Computed values

crystal & symmetry & case & theory & result & observed \\
\hline
cubic PbTiO3 & Pm-3m & - & DFT-r2SCAN & V/N 12.1 A^3/atom & PbTiO3 (P4mm): volume = 12.68 Å³/atom (298 K, diffraction) \\
Zn$_{4}$Ta$_{2}$O$_{9}$ & P$\bar{3}$c1 & biaxial ε$_{∥}$ = -1%, (0001) plane & DFT-r2SCAN & ε$_{⊥}$ (normal to the (0001) plane) 0.817 % & - \\
t-Te & - & - & r²SCAN+D4 & lowest optical-branch frequency at the BZ center (negative for an imaginary mode) 86.99 cm-1 & - \\
Ba3Ca3InBiO2 & P-4m2 & - & DFT-r2SCAN & V/N 28.1 A^3/atom & - \\
Cd$_{4}$Te$_{3}$Se & P$\bar{4}$3m & sheared by +3.6% between the [001] and [110] axes & bond-order (force field) & energy difference ΔE with respect to the unstrained lattice 2.843 meV atom⁻¹; shearing stress (τ) 0.782 GPa & - \\
Tl$_{8}$C$_{4}$Te$_{2}$SeS & R3m & biaxial ε$_{∥}$ = +1%, (11$\bar{2}$0) plane & DFT-PBEsol & lattice parameter along the a axis 4.043 angstrom; c-axis length 86.45 angstrom; mass density 8.421 g/cm³; mean nearest-neighbour distance 2.406 angstrom; minimum first-shell coordination distance d$_{min}$ of S 2.650 angstrom; distance from S to its farthest first-shell neighbor 2.844 angstrom & - \\
LaTiNO$_{2}$ & Pmma & - & DFT-r2SCAN & direction-averaged hole mass m$_{h}$ (harmonic mean) 0.497 m₀ & - \\
MgPb & Pmma & - & PET-OMat-S (machine-learned potential) & V/N 26.5 A^3/atom & - \\